Within PBE0@PBE, a 2D slab of Ga2 In4 S1 Se5 (-1.5% biaxial strain in its plane) is found to have a calculated minimum vertical band gap of 3.622 eV.
Ta2O5 in C2/m (-1% biaxial strain in the (001) plane) was studied in DFT-LDA, where its calculated minimum vertical band gap equals 2.030 eV. Experiment gives unstrained Ta2O5 (Amm2) a band gap of 4.0 eV (powder, diffuse reflectance).
Within B3LYP, tetragonal Ge1 O6 Sr1 Ti2 in P4/mmm, No. 123 is found to have a calculated minimum vertical band gap of 3.887 eV.
orthorhombic Al1 B3 N4 in Imm2, No. 44 was studied in HSE06@PBE, where its calculated minimum vertical band gap equals 4.592 eV.
monoclinic Cu2 Ga1 In1 O4 in C2/m, No. 12 (at 7.5 GPa) was studied in DFT (PBEsol), where its calculated minimum vertical band gap equals 0.900 eV.
Within PBEsol+D3, monoclinic Li1 Na1 P2 Se4 in Cm, No. 8 is found to have a calculated minimum vertical band gap of 0.297 eV.
rhombohedral MgGeN2 (magnesium germanium nitride) in R3m, No. 160 (at 10 GPa) was studied in GW (G₀W₀@PBE), where its calculated minimum vertical band gap equals 1.735 eV. In the lab, MgGeN2 (Pna21) shows a band gap of 4.28 eV (film, optical transmittance).
Within WC, zinc-blende AlAs in F-43m is found to have a calculated minimum vertical band gap of 1.850 eV. Experiment gives AlAs (F-43m) a smallest direct gap of 3.03 eV (zincblende, 300 K, excitonic gap, high impurity content, photoluminescence).
GeSi5C6 in P3m1 was studied in GW (G₀W₀@PBE), where its calculated minimum vertical band gap equals 4.016 eV.
Within HSE06 hybrid DFT, hexagonal WS2 (tungsten disulfide) in P63/mmc, No. 194 is found to have a calculated minimum vertical band gap of 2.328 eV. In experiments on it, the smallest direct gap is 1.97 eV (roughly, as the A exciton's energy, at an unstated temperature, by spectroscopic ellipsometry, on exfoliated multilayer flakes).
TiO2 in P42/nmc (on the lattice of HfO2) was studied in GW (G₀W₀@PBE), where its calculated minimum vertical band gap equals 3.245 eV. In experiments on unstrained TiO2 (anatase, I41/amd), the smallest direct gap is 3.5 eV.
Within rVV10, monoclinic Pb1 Se1 Sn1 Te1 in Pm, No. 6 (remark: doubtful: the gap is so narrow that the bands may be crossed or inverted) is found to have a calculated minimum vertical band gap of 0.075 eV.
trigonal F3 Li1 Na2 in P-3m1, No. 164 (+2% biaxial strain in the (0001) plane) was studied in HSE06@PBE, where its calculated minimum vertical band gap equals 8.565 eV.
beta-H2CdO2 (-2.4% biaxial strain in the (0001) plane) was studied in GW (G₀W₀@PBE), where its calculated minimum vertical band gap equals 3.860 eV.
willemite-II Si3N4 in I-43d (at 20 GPa) was studied in PBEsol+D3(BJ), where its calculated minimum vertical band gap equals 4.279 eV. Measurements on Si3N4 (cubic spinel, Fd-3m) at ambient pressure find a band gap of 4.8 eV (powder, soft X-ray absorption and emission spectroscopy).
Within GW (G₀W₀@PBEsol), rutile GeO2 in P42/mnm (started as rutile) is found to have a calculated minimum vertical band gap of 3.093 eV. Experimentally, GeO2 (P42/mnm) has a band gap of 4.68 eV (rutile).